Calculated properties

Compound	Theory	GH [GPa]	Young's modulus E in the Hill approximation [GPa]	Poisson's ratio from the Hill-averaged bulk and shear moduli	Estimated Vickers hardness (empirical correlation) [GPa]	Longitudinal wave velocity of the polycrystalline aggregate [km s⁻¹]	vt (polycrystal) [km s⁻¹]	experimental value
open-framework Si (Si24)	PBEsol	46.48	117.2	0.261	7.019	8.147	4.636	Si (Fd-3m): shear modulus 68.1 GPa (Voigt average of single-crystal constants), Young's modulus 170 GPa, Vickers hardness 12 GPa, longitudinal speed of sound 9050 m/s (average value), transverse speed of sound 5.35 km/s (298 K, isotropic average from elastic moduli); Si (cubic, Fd-3m): Poisson's ratio 0.28